Simulation summary

trigonal SrMg2N2 (space group P-3m1), biaxially strained by +0.8% in the (0001) plane by DFT-PBE -> volume 15.3 Å³/atom
delafossite InCuO2 (space group R-3m) by DFT-PBEsol -> volume 13.7 Å³/atom [expt.: volume 13.60 Å³/atom (diffraction)]
β-cristobalite SiO2 (space group I-42d), under 4 GPa by non-SCC DFTB (tight binding) -> volume 12.0 Å³/atom [expt.: SiO2 (P3221) at ambient pressure: volume 12.55 Å³/atom (diffraction)]
β′-AgCd, -1.2% strain applied along the [111] axis by DFT-r2SCAN -> volume 18.6 Å³/atom [expt.: unstrained AgCd (Pm-3m): volume 18.46 Å³/atom (diffraction)]
nickeline (NiAs) (space group P63/mmc) by DFT (LDA) -> volume 13.5 Å³/atom [expt.: volume 14.07 Å³/atom (diffraction)]
half-Heusler ScPdSb (space group F-43m) by WC -> volume 20.8 Å³/atom
orthorhombic RuP2 (space group Immm) by MACE-MPA-0 (machine-learned potential) -> volume 15.0 Å³/atom [expt.: RuP2 (Pnnm): volume 14.42 Å³/atom (diffraction)]
rhombohedral AlH3 (space group R-3c), biaxially strained by -0.75% in the (0001) plane by PET-OMat-S (machine-learned potential) -> volume 8.6 Å³/atom [expt.: unstrained AlH3 (Pnnm): volume 9.52 Å³/atom (293 K, diffraction)]
vacancy-ordered double perovskite Rb2SnCl6, under 2 GPa by PET-OMat-S (machine-learned potential) -> volume 27.8 Å³/atom [expt.: Rb2SnCl6 (Fm-3m) at ambient pressure: volume 28.94 Å³/atom (diffraction)]
trigonal WMoCSi (space group P3m1) by PET-MAD-S 1.6 (machine-learned potential) -> volume 12.5 Å³/atom
tetragonal WCu (space group P4/nmm) by PET-OMAD-S (machine-learned potential) -> volume 13.9 Å³/atom
anatase TiO2 (space group I41/amd), at 7.5 GPa by Buckingham (force field) -> volume 10.9 Å³/atom [expt.: TiO2 (I41/amd) at ambient pressure: volume 11.35 Å³/atom (298 K, diffraction)]
CsCl-type ScRu by DFT-r2SCAN -> volume 16.4 Å³/atom [expt.: volume 16.43 Å³/atom (diffraction)]
brucite (MgH2O2) by PET-MAD-S 1.6+D3(BJ) (machine-learned potential) -> volume 7.8 Å³/atom [expt.: volume 8.15 Å³/atom (diffraction)]
rhombohedral ScInN2 (space group R3m) by DFT-PBEsol -> volume 14.8 Å³/atom
D022 TiAl3 (space group I4/mmm) by DFT (LDA) -> volume 15.2 Å³/atom